First-principles data

According to r²SCAN, thortveitite-type Sc2Ge2O7 (space group C2/m) (remark: without LO-TO splitting) has a top optical phonon of 1032 cm-1. According to GGA-PBEsol, FrLiZnTeSe (space group C222<sub>1</sub>) (remark: without LO-TO splitting) has a top optical phonon of 366 cm-1. Measurements on SnO2 (rutile, P42/mnm) find a highest zone-centre phonon of 779.5 cm⁻¹ (powder, 80 K, Raman spectroscopy). According to GGA-PBEsol, SnO<sub>2</sub> (space group C2/m) (remark: without LO-TO splitting) has a top optical phonon of 855 cm-1. According to GGA-PBEsol, Cu<sub>2</sub>CdGeS<sub>3</sub>Se (space group Cm) (remark: without LO-TO splitting) has a top optical phonon of 359 cm-1. According to GGA-PBEsol, dolomite-type CdMgC<sub>2</sub>O<sub>6</sub> (space group R-3) (remark: without LO-TO splitting) has a top optical phonon of 1418 cm-1. At the r²SCAN level, MgIn<sub>2</sub>SnO<sub>6</sub> (space group R3) (remark: without LO-TO splitting) shows a top optical phonon of 636 cm-1. At the LDA level, Mn<sub>2</sub>FeNi (space group Pmm2) (remark: without LO-TO splitting) shows a top optical phonon of 346 cm-1. According to r²SCAN, Sn<sub>2</sub>Si<sub>3</sub>C<sub>4</sub>Ge (space group R3m) (at 6 GPa) (remark: without LO-TO splitting) has a top optical phonon of 845 cm-1. At the GGA-PBEsol level, CaAuInGa (space group C2/m) (at 3 GPa) (remark: without LO-TO splitting) shows a top optical phonon of 217 cm-1. At the GGA-PBEsol level, NaBSiS4 (space group I-4) (remark: without LO-TO splitting) shows a top optical phonon of 638 cm-1. At the r²SCAN level, Rh<sub>2</sub>Ir (space group Immm) (remark: without LO-TO splitting) shows a top optical phonon of 202 cm-1. At the N12 level, Cs<sub>2</sub>YbCl<sub>4</sub> (space group I4/mmm) (at 4.5 GPa) (remark: without LO-TO splitting) shows a top optical phonon of 323 cm-1. According to GGA-PBEsol, Ir4NiSi2 (space group R-3m) (+4.5% biaxial strain in the (0001) plane, other dimensions held) (remark: without LO-TO splitting) has a top optical phonon of 352 cm-1. At the HSE level, TiMg (space group P4/nmm) (remark: without LO-TO splitting) shows a top optical phonon of 300 cm-1. At the MACE-MPA-0 (machine-learned potential) level, KCa2TaO5 (space group Immm) (remark: without LO-TO splitting) shows a top optical phonon of 703 cm-1. According to PET-OMat-S (machine-learned potential), Tl<sub>2</sub>HgSiSe<sub>4</sub> (space group I-42m) (biaxial ε<sub>∥</sub> = -1.5%, (100) plane) (remark: without LO-TO splitting) has a top optical phonon of 382 cm-1. According to Stillinger-Weber (force field), Cd<sub>3</sub>ZnSe<sub>4</sub> (space group Amm2) ([010], [100] shear strain component = +2.4%) (remark: without LO-TO splitting) has a top optical phonon of 303 cm-1. According to r²SCAN+D3(BJ), Ti2SSeTe2 (space group P3m1) (on the lattice of Hf2SSeTe2) (remark: without LO-TO splitting) has a top optical phonon of 308 cm-1. At the PET-OMAD-S (machine-learned potential) level, BaMgAsBr (space group P4/nmm) (+2% biaxial strain in the (110) plane) (remark: without LO-TO splitting) shows a top optical phonon of 262 cm-1. According to rVV10, C<sub>6</sub>Br<sub>4</sub>O<sub>6</sub>Ru<sub>2</sub> (space group C2/m) (at 1 GPa) (remark: without LO-TO splitting) has a top optical phonon of 2088 cm-1. At the SevenNet-0+D3(BJ) (machine-learned potential) level, KLiMg<sub>3</sub>O<sub>4</sub> (space group Cm) (remark: without LO-TO splitting) shows a top optical phonon of 629 cm-1. At the MACE-MPA-0 (machine-learned potential) level, MgAl<sub>2</sub>TiO<sub>6</sub> (space group R3) (uniaxial ε_[0001] = -3.6%, ε<sub>⊥</sub> = 0) (remark: without LO-TO splitting) shows a top optical phonon of 731 cm-1. At the GGA-PBEsol level, In<sub>3</sub>Ga<sub>2</sub>AsP<sub>4</sub> (space group R3m) (remark: without LO-TO splitting) shows a top optical phonon of 359 cm-1. In the lab, unstrained MnO (Fm-3m) shows a highest zone-centre phonon of 267 cm⁻¹ (295 K, infrared reflectivity). At the HSE level, MnO (space group P6<sub>3</sub>mc) (constrained to the CdO lattice) (remark: without LO-TO splitting) shows a top optical phonon of 401 cm-1. According to HSE, φ-AgIn<sub>2</sub> (biaxial ε<sub>∥</sub> = -1.5%, (110) plane) (remark: without LO-TO splitting) has a top optical phonon of 188 cm-1. At the SevenNet-0 (machine-learned potential) level, CoPt<sub>2</sub>NiSi<sub>2</sub> (space group R3m) (biaxial ε<sub>∥</sub> = +1.5%, (0001) plane) (remark: doubtful: it relaxed to a cell whose proportions differ from the given one's by over 8%; without LO-TO splitting) shows a top optical phonon of 335 cm-1. At the HSE level, Al<sub>3</sub>TaO<sub>7</sub> (space group C222<sub>1</sub>) (remark: without LO-TO splitting) shows a top optical phonon of 991 cm-1. According to GGA-PBEsol, LiScCuAl (space group F-43m) (constrained to the LiScAuAl lattice) (remark: without LO-TO splitting) has a top optical phonon of 383 cm-1. According to GGA-PBEsol, Pb<sub>3</sub>TeO<sub>4</sub>I<sub>2</sub> (space group Amm2) (remark: without LO-TO splitting) has a top optical phonon of 560 cm-1. When unstrained KNbO3 (R3m) is measured, the highest zone-centre phonon is 600 cm⁻¹ (A1(TO) frequency). At the GGA-PBEsol level, rhombohedral KNbO<sub>3</sub> (space group R3m) (biaxial ε<sub>∥</sub> = -0.5%, (10-10) plane) (remark: without LO-TO splitting) shows a top optical phonon of 574 cm-1. At the HSE level, CaMnCr<sub>4</sub>Se<sub>8</sub> (space group F-43m) (uniaxial ε_[111] = +1%, ε<sub>⊥</sub> = 0) (remark: without LO-TO splitting) shows a top optical phonon of 288 cm-1. According to HSE, SrCu2 (space group P6/mmm) (on the lattice of SrZn2) (remark: without LO-TO splitting) has a top optical phonon of 108 cm-1.